Q: What does DFT (PBEsol) give for PbSO3 (P21/m) (-1% uniaxial strain along [001])?
A: The energy relative to the unstrained cell is 0.336 meV/atom and the uniaxial stress, positive in tension is -0.625 GPa.

Task: estimate the DFT (PBEsol) result for N2NbZr (P-3m1, #164).
Answer: density of states within about 0.2 eV of the Fermi level 0.495 states/eV per atom and mean Fermi velocity 4.055 10⁵ m/s

Q: What does revTPSS give for CaPbCl4 (P4/nmm)?
A: The electron effective mass is 0.66 electron masses.

Q: What does r²SCAN+rVV10 give for MgZnO2 (Pmmn) (+3.6% uniaxial strain along [001])?
A: The calculated smallest direct gap is 2.776 eV.
Measurements on MgZnO2 (alloy, P63mc) find a band gap of 4.5 eV (film).

Task: estimate the Stillinger-Weber (force field) result for a sheet of S2W (+0.5% uniaxial strain in its plane, at right angles to a shortest lattice vector) (remark: without LO-TO splitting).
Answer: highest zone-center phonon 486 cm⁻¹

Q: What does r2SCAN meta-GGA give for Mg5O6Zn (P31m, #157) (+2% biaxial strain in the (10-10) plane) (remark: doubtful)?
A: The hole mass (harmonic mean over directions) is 1.556 m_e.

Task: estimate the DFT (PBEsol) result for N6NbTa3V2 (P321, #150).
Answer: lattice constant a 5.102 Å, lattice constant c 5.614 Å, density 10.78 g/cm³, mean distance to the nearest neighbour 2.047 Å, shortest distance from V to its first shell of neighbours 2.096 Å and longest distance from V to its first shell of neighbours 2.108 Å

Q: What does PET-OMat-S (machine-learned potential) give for chalcopyrite As2CdSn (remark: without LO-TO splitting)?
A: The highest zone-center phonon is 211 cm⁻¹.

Task: estimate the DFT (PBE) result for Fe5W3 (Im-3m, #229) (remark: doubtful).
Answer: density 13.14 g/cm³

Q: What does PBE+D3(BJ) give for Pb2S6Ti (P-3m1, #164) (-1.5% biaxial strain in the (0001) plane)?
A: The strain normal to the (0001) plane is 1.421 %.

Q: What does DFT (PBEsol) give for Ag4PdCuSn2 (Pm) (+0.75% biaxial strain in the (001) plane)?
A: The longest distance from Sn to its first shell of neighbours is 3.022 Å and the strain normal to the (001) plane is -0.856 %.

Task: estimate the GLLB-SC result for O2Ti (P6222, #180) (-2% biaxial strain in the (10-10) plane).
Answer: calculated band gap 5.79 eV
When unstrained O2Ti (phase not stated) is measured, the band gap is 3.0 eV (298 K).